* thortveitite-type scandium disilicate, -1% biaxial strain in the (001) plane: PBEsol lattice parameter along the a axis 6.421 angstrom, unit-cell parameter b 8.417 angstrom, cell length c 4.744 angstrom, mass density 3.421 g cm⁻³, mean distance to the closest neighbouring atom 1.712 angstrom, shortest Sc–neighbor distance in the first coordination shell 2.066 angstrom; vs experiment: Sc2Si2O7 (C2/m): a = 6.503, b = 8.498, c = 4.682 Å (structure refinement, on the paper's own axes); unstrained Sc2Si2O7 (thortveitite, C2/m): density = 3.3 g/cm³
* BiSbSTe2 in R3m, #160, -2% biaxial strain in the (0001) plane: PBE+D3(BJ) lattice parameter along the a axis 4.113 angstrom, cell length c 29.56 angstrom, mass density 7.110 g cm⁻³, mean distance to the closest neighbouring atom 2.909 angstrom, shortest Bi–neighbor distance in the first coordination shell 3.011 angstrom, largest Bi–ligand distance in the first coordination shell 3.266 angstrom
* AuAlTeSe in P4/nmm, -0.5% biaxial strain in the (001) plane: rev-vdW-DF2 lattice parameter along the a axis 3.805 angstrom, cell length c 12.89 angstrom, mass density 7.660 g cm⁻³, mean distance to the closest neighbouring atom 2.621 angstrom, shortest Au–neighbor distance in the first coordination shell 2.692 angstrom, largest Au–ligand distance in the first coordination shell 2.692 angstrom
* Li2HOCl in Pnma, #62, +1.2% biaxial strain in the (001) plane: PBEsol lattice parameter along the a axis 9.764 angstrom, unit-cell parameter b 5.475 angstrom, cell length c 5.468 angstrom, mass density 1.508 g cm⁻³, mean distance to the closest neighbouring atom 1.616 angstrom, shortest Li–neighbor distance in the first coordination shell 1.927 angstrom
* W3Mo2N5 in Amm2, #38, -0.8% biaxial strain in the (100) plane: PBEsol lattice parameter along the a axis 2.871 angstrom, unit-cell parameter b 2.820 angstrom, cell length c 24.46 angstrom, mass density 13.65 g cm⁻³, mean distance to the closest neighbouring atom 2.161 angstrom, shortest N–neighbor distance in the first coordination shell 2.146 angstrom
* HfZrSiGeTe8, free-standing 2D crystal: PBE lattice parameter along the a axis 4.006 angstrom, unit-cell parameter b 11.03 angstrom, mean distance to the closest neighbouring atom 2.731 angstrom, vertical height h between the lowest and highest atoms 7.416 angstrom, shortest Te–neighbor distance in the first coordination shell 2.642 angstrom, largest Te–ligand distance in the first coordination shell 3.002 angstrom
* YCu3Se3 in R-3, #148: PBEsol lattice parameter along the a axis 6.869 angstrom, cell length c 19.49 angstrom, mass density 6.460 g cm⁻³, mean distance to the closest neighbouring atom 2.458 angstrom; vs experiment: YCu3Se3 (trigonal, P-3): density = 5.8 g/cm³ (X-ray)
* BaCa2Mn2O7 in Cmcm, #63: PBE+U lattice parameter along the a axis 19.70 angstrom, unit-cell parameter b 5.465 angstrom, cell length c 5.440 angstrom
* modified-fluorite ruthenium dioxide: PBEsol lattice parameter along the a axis 4.817 angstrom, mass density 7.909 g cm⁻³, mean distance to the closest neighbouring atom 1.972 angstrom; vs experiment: a = 4.859 Å (time-of-flight neutron powder diffraction); RuO2 (tetragonal, P42/mnm): density = 7.05 g/cm³ (298 K)
* Ba3ZrTi2O9 in P4mm, #99, -3.6% biaxial strain in the (001) plane: PBEsol lattice parameter along the a axis 3.918 angstrom, cell length c 12.99 angstrom, mass density 6.188 g cm⁻³, mean distance to the closest neighbouring atom 2.091 angstrom, shortest Ba–neighbor distance in the first coordination shell 2.721 angstrom, largest Ba–ligand distance in the first coordination shell 3.322 angstrom
* TaW3Si8 in C2/m, +1% uniaxial strain along [100]: PBE lattice parameter along the a axis 8.676 angstrom, unit-cell parameter b 3.233 angstrom, cell length c 12.59 angstrom, mass density 9.423 g cm⁻³, mean distance to the closest neighbouring atom 2.637 angstrom, shortest W–neighbor distance in the first coordination shell 2.621 angstrom
* Hf2CSi in R-3m, #166, at 4 GPa: PBE lattice parameter along the a axis 3.271 angstrom, cell length c 19.76 angstrom, mass density 10.80 g cm⁻³, mean distance to the closest neighbouring atom 2.397 angstrom, shortest Hf–neighbor distance in the first coordination shell 2.272 angstrom, largest Hf–ligand distance in the first coordination shell 2.272 angstrom
* Ga6Al2TeSe7 in P3m1: r2SCAN+D3(BJ) lattice parameter along the a axis 3.792 angstrom, cell length c 32.48 angstrom, mass density 4.733 g cm⁻³, mean distance to the closest neighbouring atom 2.462 angstrom, shortest Se–neighbor distance in the first coordination shell 2.450 angstrom, largest Se–ligand distance in the first coordination shell 2.475 angstrom
* Li2Si in R-3m, #166: PBEsol lattice parameter along the a axis 4.335 angstrom, cell length c 18.39 angstrom, mass density 1.397 g cm⁻³, mean distance to the closest neighbouring atom 2.506 angstrom, shortest Li–neighbor distance in the first coordination shell 2.605 angstrom, largest Li–ligand distance in the first coordination shell 3.167 angstrom; vs experiment: Li2Si (C2/m): density = 1.364 g/cm³
* TiRuO3 in R3c, #161, -1% biaxial strain in the (0001) plane: r2SCAN lattice parameter along the a axis 4.831 angstrom, cell length c 15.13 angstrom, mass density 6.413 g cm⁻³, mean distance to the closest neighbouring atom 1.962 angstrom, shortest O–neighbor distance in the first coordination shell 1.940 angstrom, largest O–ligand distance in the first coordination shell 2.106 angstrom
* VSnO4 in Cmmm, #65, at 3 GPa: PBEsol lattice parameter along the a axis 6.468 angstrom, unit-cell parameter b 6.496 angstrom, cell length c 3.091 angstrom, mass density 5.976 g cm⁻³, mean distance to the closest neighbouring atom 1.939 angstrom, average distance from the V site to its 6 nearest neighbors 1.935 angstrom
* InScO3 in C2/m, at 10 GPa: PBEsol lattice parameter along the a axis 11.56 angstrom, unit-cell parameter b 3.156 angstrom, cell length c 6.695 angstrom, mass density 5.816 g cm⁻³, mean distance to the closest neighbouring atom 2.016 angstrom, shortest O–neighbor distance in the first coordination shell 1.949 angstrom
* TaNb4N5 in Amm2, #38: r2SCAN lattice parameter along the a axis 2.879 angstrom, unit-cell parameter b 2.951 angstrom, cell length c 25.55 angstrom, mass density 9.525 g cm⁻³, mean distance to the closest neighbouring atom 2.225 angstrom
* FeNiAs6 in C2/m, #12: PBE lattice parameter along the a axis 11.74 angstrom, unit-cell parameter b 8.310 angstrom, cell length c 8.306 angstrom, lattice parameter β (conventional cell) 134.9 degrees
* TaMo2CrN4 in P-6m2: PBEsol lattice parameter along the a axis 2.821 angstrom, cell length c 11.10 angstrom, mass density 10.44 g cm⁻³, mean distance to the closest neighbouring atom 2.122 angstrom
* CoCuAl2 in P3m1: PBEsol lattice parameter along the a axis 2.715 angstrom, cell length c 24.45 angstrom, mass density 5.632 g cm⁻³, mean distance to the closest neighbouring atom 2.475 angstrom
* Mg3CdS4 in Pm-3m: PBE lattice parameter along the a axis 5.310 angstrom, mass density 3.477 g cm⁻³, mean distance to the closest neighbouring atom 2.655 angstrom
* Ba2SrTi3O9 in Pmm2, #25: PBE lattice parameter along the a axis 3.964 angstrom, unit-cell parameter b 11.89 angstrom, cell length c 4.135 angstrom, mass density 5.536 g cm⁻³, mean distance to the closest neighbouring atom 2.075 angstrom, shortest Ba–neighbor distance in the first coordination shell 2.793 angstrom
* TiVSi4 in P2/c, #13, +2% uniaxial strain along [100]: r2SCAN lattice parameter along the a axis 5.959 angstrom, unit-cell parameter b 4.652 angstrom, cell length c 5.779 angstrom, mass density 4.380 g cm⁻³, mean distance to the closest neighbouring atom 2.483 angstrom, shortest Ti–neighbor distance in the first coordination shell 2.545 angstrom
* TaCu in R-3m, #166, +0.75% biaxial strain in the (0001) plane: PBEsol lattice parameter along the a axis 2.781 angstrom, cell length c 13.63 angstrom, mass density 13.34 g cm⁻³, mean distance to the closest neighbouring atom 2.781 angstrom, shortest Ta–neighbor distance in the first coordination shell 2.781 angstrom, largest Ta–ligand distance in the first coordination shell 2.782 angstrom
* TiMoS3Se in P3m1: PBE+D3(BJ) lattice parameter along the a axis 3.248 angstrom, cell length c 12.07 angstrom, mass density 4.802 g cm⁻³, mean distance to the closest neighbouring atom 2.429 angstrom, shortest Se–neighbor distance in the first coordination shell 2.546 angstrom, largest Se–ligand distance in the first coordination shell 2.546 angstrom
* Ti4Si3Ge in Fmmm, #69, +1.2% uniaxial strain along [001]: r2SCAN lattice parameter along the a axis 7.273 angstrom, unit-cell parameter b 7.551 angstrom, cell length c 8.696 angstrom, mass density 4.846 g cm⁻³, mean distance to the closest neighbouring atom 2.621 angstrom, shortest Ge–neighbor distance in the first coordination shell 2.621 angstrom
* ZrSnO4 in C2, #5: r2SCAN lattice parameter along the a axis 10.50 angstrom, unit-cell parameter b 5.737 angstrom, cell length c 9.870 angstrom, mass density 3.066 g cm⁻³, mean distance to the closest neighbouring atom 1.944 angstrom, lattice parameter β (conventional cell) 93.46 degrees
* CuFePt2F12 in P-1, -1.5% uniaxial strain along [100]: PBEsol lattice parameter along the a axis 4.991 angstrom, unit-cell parameter b 5.448 angstrom, cell length c 8.760 angstrom, mass density 6.053 g cm⁻³, mean distance to the closest neighbouring atom 1.955 angstrom, shortest Cu–neighbor distance in the first coordination shell 2.015 angstrom
* PbGeCSi in Pm, +0.5% biaxial strain in the (001) plane: PBEsol lattice parameter along the a axis 6.761 angstrom, unit-cell parameter b 3.186 angstrom, cell length c 8.153 angstrom, mass density 6.197 g cm⁻³, mean distance to the closest neighbouring atom 2.089 angstrom, shortest Ge–neighbor distance in the first coordination shell 2.369 angstrom
* Ba2LaNbO6 in C2/m, #12, -1.6% biaxial strain in the (010) plane: r2SCAN lattice parameter along the a axis 10.36 angstrom, unit-cell parameter b 6.180 angstrom, cell length c 6.072 angstrom, mass density 6.292 g cm⁻³, mean distance to the closest neighbouring atom 2.160 angstrom, shortest La–neighbor distance in the first coordination shell 2.350 angstrom
* Sn2Si7C in P1, -1.2% biaxial strain in the (001) plane: r2SCAN lattice parameter along the a axis 3.776 angstrom, unit-cell parameter b 5.380 angstrom, cell length c 10.26 angstrom, mass density 3.748 g cm⁻³, mean distance to the closest neighbouring atom 2.226 angstrom, shortest Si–neighbor distance in the first coordination shell 1.916 angstrom